Calculated properties

| crystal | symmetry | system | method | remark | result | experimental value |
|---|---|---|---|---|---|---|
| Ca2Ag8BiSb | P-4m2, no. 115 | +6.75% shear strain between [100] and [001] | HISS | - | density of electronic states g(E) within roughly 0.4 eV on either side of the Fermi level 0.303 states/eV per atom | - |
| cubic BaSi2 | - | - | WC | - | softest optical mode frequency at q = 0 (negative if unstable) 54.40 cm⁻¹ | - |
| Au8Al | C2/m, no. 12 | - | PBEsol | - | ΔHf -0.12 eV/atom | - |
| Ta8W | I4/mmm, no. 139 | +3.6% shear strain between [100] and [001] | PBEsol | - | density of electronic states g(E) within roughly 0.2 eV on either side of the Fermi level 1.193 states/eV per atom; strain energy Es 5.803 meV per atom; stress in shear 2.864 GPa | - |
| hexagonal SrNiO3 | P63/mmc | +2.4% biaxial strain in the (11-20) plane, other dimensions held | r2SCAN+SOC | - | strain energy Es 11.23 meV per atom; average in-plane stress (tensile positive) 5.972 GPa | - |
| Ru2VCr2N5 | R3m, no. 160 | - | PBEsol | doubtful | ΔHf -0.19 eV/atom | - |
| RhCu7 | Fm-3m, no. 225 | - | PET-MAD-S 1.6 (machine-learned potential) | without LO-TO splitting | highest phonon wavenumber at q = 0 (without LO–TO splitting) 276 cm⁻¹ | - |
| ZnHg5S2Te4 | P3m1, no. 156 | - | PET-OMat-S (machine-learned potential) | without LO-TO splitting | highest phonon wavenumber at q = 0 (without LO–TO splitting) 248 cm⁻¹ | - |
| BaCd2 | Imma, no. 74 | - | HSE06 | - | density of electronic states g(E) within roughly 0.4 eV on either side of the Fermi level 0.690 states/eV per atom; VRH shear modulus G 4.74 GPa; Young's modulus (Voigt–Reuss–Hill average) 13.41 GPa; VRH Poisson's ratio 0.416; longitudinal wave velocity of the polycrystalline aggregate 2.322 km s⁻¹; shear sound speed (polycrystalline) 0.879 km s⁻¹ | - |
| MnTcF6 | Fm-3m, no. 225 | spins ferromagnetic | r2SCAN | - | ΔHf -2.67 eV/atom | - |
| In2AlSe4 | P-421m | - | PBEsol | - | ΔHf -0.51 eV/atom | - |
| TaNbVWTe8 | Cm, no. 8 | +1.5% biaxial strain in the (100) plane | rVV10 | - | density of electronic states g(E) within roughly 0.4 eV on either side of the Fermi level 0.578 states/eV per atom; DOS spin polarization near EF -9.21 %; maximum local spin moment 1.271 Bohr magnetons; strain energy Es 4.411 meV per atom; average in-plane stress (tensile positive) 1.613 GPa | - |
| Ta2MnPt9 | P4/mmm | - | r2SCAN | - | ΔHf -0.69 eV/atom | - |
| C24H16N2 | P2_1/c, no. 14 | - | LDA | - | calculated Eg^dir 1.682 eV | - |
| B2 FeCo | - | - | SCAN+rVV10 | - | magnetic moment 2.38 Bohr magnetons per atom | saturation moment per atom 2.4 μB (nearly complete atomic order) |
| NiO | I4/mmm, no. 139 | - | r2SCAN | not the ground state | cell volume per atom 9.2 Å³/atom | NiO (Fm-3m): volume 9.08 Å³/atom (diffraction) |
| NbGe | Immm | -1.5% uniaxial strain along [100] | r2SCAN | - | cell volume per atom 17.5 Å³/atom | - |
| CuAgSb2Se4 | Pmn2_1, no. 31 | - | r2SCAN | - | mass per unit volume 5.928 g cm⁻³; mean nearest-neighbor separation 2.506 Å; lattice parameter a 4.033 Å; lattice parameter b 6.500 Å; lattice parameter c 15.62 Å; d_avg (Se site to first-shell neighbours) 2.600 Å | - |
| InAs2Al2P5 | C222_1, no. 20 | - | HSE06 | - | calculated band-gap energy 0.76 eV | - |
| Mg2Ga2S2Se3 | P-3m1, no. 164 | - | r2SCAN+D3(BJ) | doubtful | elastic stiffness coefficient c33 45.59 GPa | - |
| Hf3ZnO | Cmcm, no. 63 | - | PET-OMat-S (machine-learned potential) | - | softest optical mode frequency at q = 0 (negative if unstable) 69.92 cm⁻¹ | - |
| Sb4Te3 | R-3m | - | r2SCAN | - | lattice parameter a 4.320 Å; lattice parameter c 43.11 Å; mass per unit volume 6.218 g cm⁻³; mean nearest-neighbor separation 3.012 Å | a = 4.26, c = 41.55 Å (laitakarite type) |
| C10H7F2N3O | P-1, no. 2 | at 0.5 GPa | r2SCAN+rVV10 | doubtful | electron band mass 9.05 m_e | - |
| Rb2SBr4 | I4/mmm, no. 139 | +1.5% shear strain between [100] and [001] | r2SCAN | doubtful: two programs disagree under PBEsol | reciprocal of the direction-averaged inverse hole effective mass 6.662 m_e | - |